TiAg [Pm-3m]; DFT (r2SCAN); formation energy from the elements 0.11 eV/atom; vs measured: TiAg (P4/nmm): formation enthalpy = -3.199 kJ/mol, or -0.01658 eV/atom (powder, direct synthesis calorimetry)